{"compound": "NiFe", "space_group": "Pmmm", "method": "PBEsol", "density of states within about 0.4 eV of the Fermi level [states/eV per atom]": 0.797, "spin polarisation near the Fermi level [%]": -25.19, "largest spin moment on one atom [μB]": 2.541, "energy relative to the Pmmn order [meV/atom]": -53.63, "experimental value": "NiFe (alloy, Fm-3m): ordered moment = 2.6 μB (for Fe, neutron diffuse scattering)"}
{"compound": "WVO4", "space_group": "P-421m", "method": "rVV10+U", "density of states within about 0.4 eV of the Fermi level [states/eV per atom]": 0.269, "spin polarisation near the Fermi level [%]": -63.48, "largest spin moment on one atom [μB]": 1.460}
{"compound": "MoSTe", "space_group": "P3m1", "system": "+2.4% biaxial strain in the (0001) plane, other dimensions held", "method": "PBE+D3(BJ)", "density of states within about 0.4 eV of the Fermi level [states/eV per atom]": 0.114, "energy relative to the unstrained cell [meV/atom]": 14.53, "mean in-plane stress, positive in tension [GPa]": 4.714}
{"compound": "ordered Hf0.375Ti0.625N", "space_group": "P2/m", "system": "+3% biaxial strain in the (001) plane", "method": "r²SCAN", "density of states within about 0.4 eV of the Fermi level [states/eV per atom]": 0.406, "mean in-plane stress, positive in tension [GPa]": 14.89}
{"compound": "V3W4N7", "space_group": "P3m1", "system": "-1.6% uniaxial strain along [0001]", "method": "r²SCAN", "density of states within about 0.4 eV of the Fermi level [states/eV per atom]": 0.419, "energy relative to the unstrained cell [meV/atom]": 5.688, "uniaxial stress, positive in tension [GPa]": -11.84}
{"compound": "ordered Mo0.5W0.5N", "space_group": "P3m1", "method": "PBE", "density of states within about 0.4 eV of the Fermi level [states/eV per atom]": 0.460, "energy relative to the P-6m2 order with 12% unlike pairs [meV/atom]": -1.409}
{"compound": "Pt4Bi7Sb", "space_group": "R3", "method": "LDA", "density of states within about 0.4 eV of the Fermi level [states/eV per atom]": 0.393}
{"compound": "VO2", "space_group": "P42nm", "method": "rSCAN", "remark": "not the ground state", "density of states within about 0.4 eV of the Fermi level [states/eV per atom]": 0.548, "largest spin moment on one atom [μB]": 0.987}
{"compound": "TaSi5C6", "space_group": "P3m1", "system": "+1% biaxial strain in the (0001) plane", "method": "RPBE", "density of states within about 0.4 eV of the Fermi level [states/eV per atom]": 0.172}
{"compound": "ordered NbS1.5Se0.5", "space_group": "P-6m2", "system": "P-6m2 order with 15% unlike pairs", "method": "PBE", "remark": "doubtful", "density of states within about 0.4 eV of the Fermi level [states/eV per atom]": 0.697}
{"compound": "breathing pyrochlore CuGaCr4S8", "method": "vdW-DF-cx", "remark": "doubtful", "density of states within about 0.4 eV of the Fermi level [states/eV per atom]": 0.122, "spin polarisation near the Fermi level [%]": 39.10}
{"compound": "TaW2Mo2C5", "space_group": "P3m1", "system": "+1.5% shear strain between [0001] and [1-100]", "method": "PBEsol", "density of states within about 0.4 eV of the Fermi level [states/eV per atom]": 0.290, "energy relative to the unstrained cell [meV/atom]": 1.841, "shear stress [GPa]": 3.769}
{"compound": "Ge2SbAlTe5", "space_group": "P3m1", "system": "P3m1 order with 40% unlike pairs", "method": "rev-vdW-DF2", "density of states within about 0.4 eV of the Fermi level [states/eV per atom]": 0.194, "energy relative to the P3m1 order with 20% unlike pairs [meV/atom]": 10.05}
{"compound": "RuCo2Ni2Si10", "space_group": "R-3m", "system": "+1% biaxial strain in the (0001) plane", "method": "PBE", "density of states within about 0.4 eV of the Fermi level [states/eV per atom]": 0.289, "energy relative to the unstrained cell [meV/atom]": 2.713, "mean in-plane stress, positive in tension [GPa]": 3.026}
{"compound": "HfTi2W3N6", "space_group": "P3m1", "system": "+2% biaxial strain in the (0001) plane, other dimensions held", "method": "vdW-DF", "density of states within about 0.4 eV of the Fermi level [states/eV per atom]": 0.410}
{"compound": "Fe2CoNi", "space_group": "P4/mmm", "method": "PBEsol", "remark": "doubtful", "density of states within about 0.4 eV of the Fermi level [states/eV per atom]": 1.079, "spin polarisation near the Fermi level [%]": -68.50}
{"compound": "ordered MoSe0.75Te1.25", "space_group": "Pm", "system": "-2% biaxial strain in the (001) plane", "method": "PBE+D3(BJ)", "density of states within about 0.4 eV of the Fermi level [states/eV per atom]": 0.333, "energy relative to the unstrained cell [meV/atom]": 9.174, "mean in-plane stress, positive in tension [GPa]": -3.224}
{"compound": "NaYIr5Ag5", "space_group": "Cmm2", "method": "vdW-DF-cx", "density of states within about 0.4 eV of the Fermi level [states/eV per atom]": 0.634}
{"compound": "SnSi11", "space_group": "P3m1", "system": "-2.25% biaxial strain in the (0001) plane", "method": "GFN1-xTB (tight binding)", "density of states within about 0.4 eV of the Fermi level [states/eV per atom]": 0.135, "energy relative to the unstrained cell [meV/atom]": 12.53, "mean in-plane stress, positive in tension [GPa]": -3.806}
{"compound": "ordered Si3.5Ge0.5C3", "space_group": "R3m", "system": "at 4 GPa", "method": "r2SCAN+rVV10", "density of states within about 0.4 eV of the Fermi level [states/eV per atom]": 0.115}
{"compound": "CoFe", "space_group": "C2/m", "method": "PBE", "remark": "doubtful", "density of states within about 0.4 eV of the Fermi level [states/eV per atom]": 1.407, "spin polarisation near the Fermi level [%]": -23.91, "largest spin moment on one atom [μB]": 2.522, "experimental value": "Fe0.5Co0.5 (alloy): ordered moment = 2.9 μB (for Fe, neutron diffraction)"}
{"compound": "TiTaHfAl9", "space_group": "Fmm2", "method": "PBEsol", "density of states within about 0.4 eV of the Fermi level [states/eV per atom]": 0.319}
{"compound": "Hf2Si4C3Ge3", "space_group": "P3m1", "method": "PBE", "density of states within about 0.4 eV of the Fermi level [states/eV per atom]": 0.134}
{"compound": "VNb2MoSi8", "space_group": "P4/mmm", "method": "LDA", "density of states within about 0.4 eV of the Fermi level [states/eV per atom]": 0.310}
{"compound": "SnFeGe", "space_group": "Ima2", "system": "spins alternating (110) planes", "method": "PBE", "density of states within about 0.4 eV of the Fermi level [states/eV per atom]": 0.832, "largest spin moment on one atom [μB]": 1.563, "energy relative to the ferromagnetic start [meV per Fe atom]": 125.9}
{"compound": "V4C3Si", "space_group": "P63/mmc", "method": "PBE", "density of states within about 0.4 eV of the Fermi level [states/eV per atom]": 0.576}
{"compound": "NbMoN2", "space_group": "P-6", "method": "PBE", "density of states within about 0.4 eV of the Fermi level [states/eV per atom]": 0.481}
{"compound": "ordered SnMoS3.5Se0.5", "space_group": "P3m1", "system": "on the lattice of Sn2Ge2S7Se", "method": "LDA", "density of states within about 0.4 eV of the Fermi level [states/eV per atom]": 0.479}
{"compound": "Co2ZnSn", "space_group": "P4/mmm", "system": "no spin", "method": "PBEsol", "density of states within about 0.4 eV of the Fermi level [states/eV per atom]": 0.706, "energy relative to the ferromagnetic start [meV per Co atom]": 1.94}
{"compound": "ScB12", "space_group": "Fm-3m", "system": "-2.25% biaxial strain in the (110) plane", "method": "PBEsol", "density of states within about 0.4 eV of the Fermi level [states/eV per atom]": 0.077, "energy relative to the unstrained cell [meV/atom]": 15.49, "mean in-plane stress, positive in tension [GPa]": -13.67}
{"compound": "ScVNb2O8", "space_group": "C222", "system": "on the lattice of ScAlNb2O8", "method": "r²SCAN", "density of states within about 0.4 eV of the Fermi level [states/eV per atom]": 0.226, "spin polarisation near the Fermi level [%]": 83.87, "largest spin moment on one atom [μB]": 1.672}
{"compound": "Pb3C2Ge", "space_group": "P3m1", "system": "at 3 GPa", "method": "r²SCAN", "density of states within about 0.4 eV of the Fermi level [states/eV per atom]": 0.223}